First-principles data

K2ZrTaO6 (Fm-3m), +0.75% biaxial strain in the (001) plane by LDA -> density of states within about 0.2 eV of the Fermi energy 0.506 states/eV per atom, strain-induced change in total energy 2.053 meV/atom, average of the two in-plane principal stresses (tension taken as positive) 3.203 GPa
LiLuPtGe (F-43m) by r²SCAN -> C44 64.30 GPa, Poisson's ratio νH in the Hill approximation 0.323, vL (polycrystal) 3.916 km/s, vt (polycrystal) 2.002 km/s, Debye temperature derived from elastic moduli 262.4 K
hexagonal MoSe6W2 (P-6m2) by r2SCAN+D3(BJ) -> average volume per atom 21.1 Å³/atom
MoAlF6 (Fm-3m) by Hartree-Fock -> calculated band gap Eg 14.39 eV
monoclinic Ba2HfSe4 (P2_1/m), +3.38% shear, axes [100] and [010] by GGA-PBEsol -> directionally averaged hole effective mass (harmonic mean) 1.188 m0, strain-induced change in total energy 0.344 meV/atom, shearing stress (τ) 0.110 GPa
monoclinic C6H4Br2O2Te (Pc), constrained to the C6H4Br2O2Se lattice by rVV10 -> electron effective mass 1.54 m0
tetragonal copper iron sulfide (CuFeS2) (P-4m2) by WC (remark: doubtful) -> formation energy from the elements -0.31 eV/atom [measured: CuFeS2 (tetragonal, I-42d): formation enthalpy = -190.4 kJ/mol, or -0.4933 eV/atom (298 K)]
monoclinic In4Lu (P2_1/m) by GGA-PBEsol -> lowest zone-centre optic mode frequency (negative when imaginary) 20.97 1/cm
Heusler Co2SnV by HSE12s (remark: doubtful: the cell isn't fully relaxed) -> vt (polycrystal) 3.014 km/s, Debye temperature derived from elastic moduli 393.7 K
monoclinic As2La4TeW (P2/m) by PET-MAD-S 1.6 (machine-learned potential) -> G_VRH 27.13 GPa, isotropic Young's modulus in the Voigt–Reuss–Hill (VRH) scheme 69.54 GPa, Poisson's ratio νH in the Hill approximation 0.281, vL (polycrystal) 3.577 km/s, vt (polycrystal) 1.973 km/s, Debye temperature derived from elastic moduli 210.0 K
NbW6Al (R-3m) by PBEsol+DMFT -> largest long-lived d-shell local moment in the paramagnetic state 0.006 Bohr magnetons, maximum instantaneous local moment of a d shell 1.686 Bohr magnetons, QP mass enhancement 1.003
monoclinic CuS3Sn (P2_1/m) by PBEsol+DMFT -> largest long-lived d-shell local moment in the paramagnetic state 0.051 Bohr magnetons, maximum instantaneous local moment of a d shell 0.504 Bohr magnetons, QP mass enhancement 1.033
tetragonal GeMoN4Na2 (I-4) by LDA -> electron effective mass 0.72 m0
monoclinic C12H6Se6 (C2/c) by HSE06+D3(BJ) -> calculated band gap Eg 1.67 eV
rhombohedral AlH6Nd (R-3m) by PBEsol+U+SOC (remark: not the ground state) -> max. atomic spin moment ms 2.806 Bohr magnetons, maximum absolute site-resolved orbital moment m_orb 3.188 Bohr magnetons
PdSiSe3 (C2/m), +2% uniaxial strain along [100], other dimensions held by r2SCAN+rVV10 -> calculated smallest direct gap 1.464 eV
monoclinic Co3Ru7W2 (Pm) by SevenNet-0 (machine-learned potential) -> average volume per atom 13.7 Å³/atom
LiCdBN2 (I-4m2) by LDA -> formation energy from the elements -0.70 eV/atom
orthorhombic CaMgMn4O10 (Amm2) by r²SCAN (remark: not the ground state) -> ρ 3.567 g/cm³, ⟨dNN⟩ 1.797 Å, lattice parameter a 11.26 Å, lattice parameter b 3.662 Å, c 10.03 Å, mean first-shell distance at the Mn site 1.659 Å
trigonal F6MnNa2 (P-31m), FM ordering by TM (remark: doubtful: it includes the strain energy of another functional's geometry) -> formation energy from the elements -2.68 eV/atom
tetragonal O4Sn2Ti (P4_2/mbc) by PBE0 -> calculated band gap Eg 2.69 eV [measured: band gap = 1.5 eV (powder, surface photovoltage spectroscopy)]
orthorhombic GeSiTe2Y4 (Cmmm) by r²SCAN -> lattice parameter a 8.550 Å, lattice parameter b 12.00 Å, c 4.265 Å, ρ 5.400 g/cm³, ⟨dNN⟩ 2.997 Å
NiAs-type aluminum arsenide, [0001] axis strained uniaxially by +2% by MACE-MPA-0 (machine-learned potential) -> strain-induced change in total energy 2.548 meV/atom, uniaxial stress (tension positive) 2.225 GPa
rhombohedral Co3CuTaTi (R3m) by EAM (force field) -> compression modulus 172 GPa
Al2Te3 (I41md), +1.2% uniaxial strain along [110] by HSE06 -> average volume per atom 35.9 Å³/atom
alpha-SnSe (Pnma), +1.5% uniaxial strain along [001], other dimensions held by rev-vdW-DF2 -> calculated band gap Eg 0.55 eV [measured: unstrained SnSe (Pnma): band gap = 0.9 eV (indirect)]
LiSnAs (R-3m) by r2SCAN+rVV10 -> average volume per atom 21.9 Å³/atom
monoclinic GePtRuSi (Pm) by r²SCAN -> ρ 11.12 g/cm³, ⟨dNN⟩ 2.447 Å, lattice parameter a 5.728 Å, lattice parameter b 3.234 Å, c 6.399 Å, β angle of the conventional unit cell 90.09 degrees
LiGe2P3 (Imm2) by HSE06 (remark: without LO-TO splitting) -> highest Γ-point phonon frequency 465 1/cm
monoclinic Co2Ni5Ru5 (C2/m) by r²SCAN (remark: doubtful) -> average volume per atom 11.9 Å³/atom
orthorhombic In2SSe2 (Immm) by SCAN -> calculated smallest direct gap 0.490 eV
kaliochalcite (Cu2H3KO10S2) by r²SCAN -> lattice parameter a 8.952 Å, lattice parameter b 6.244 Å, c 7.644 Å, ρ 3.469 g/cm³, ⟨dNN⟩ 1.473 Å, β angle of the conventional unit cell 118.2 degrees [measured: a = 8.955, b = 6.265, c = 7.628 Å (diffraction, on the paper's own axes)]